Within PBE+D3(BJ), a neutral S vacancy (site 5 of 6) in W3MoS6Se2 (Cm) (36-atom cell) is found to have an average nearest-neighbor outward relaxation at the defect site of -0.021 angstrom and a maximum displacement of a host atom from its unrelaxed position of 0.091 angstrom.
Within revPBE, a Sr dopant on a Ba site (site 2 of 2) in barium zirconium hafnium oxide (Ba3Zr2HfO9) (P-3m1) (substitution level 1/6) (remark: doubtful: it includes the strain energy of another functional's geometry) is found to have an energy of substitution of 0.2 eV.
Within vdW-DF-C09, LaTaO4 (Cmc21) is found to have a calculated bandgap of 3.3 eV.
The (11-20) facet of ordered Sn0.5Ge0.25Si0.25 (R3m) (4.3 Å layer with hydrogen surface passivation) was studied in r2SCAN+D3(BJ), where its ionisation energy equals 5.1 eV.
The (010) surface of Sn5Sb (Cm) (9.1 Å film) was studied in MACE-MPA-0 (machine-learned potential), where its E_surf equals 0.4 J/m^2.
ordered CdS0.25Te0.75 (Pmm2) was studied in Stillinger-Weber (force field), where its Debye temperature from elastic constants equals 210.5 K.
The (001) surface of stishovite (SiO2) (P42/mnm) (4.0 Å film) was studied in PBE+D3(BJ), where its calculated bandgap equals 2.0 eV. In experiments on bulk SiO2 (P42/mnm), the optical gap is 8.75 eV (single crystal, 290 K, optical absorption threshold).
Within DFT-PBE, the (11-20) surface of In2GaAs2Sb (P3m1) (4.4 Å film) is found to have an average nearest-neighbor distance of 2.577 angstrom, a slab thickness between the outermost nuclei of 3.265 angstrom and a minimum atomic pair distance r_min of 2.439 angstrom.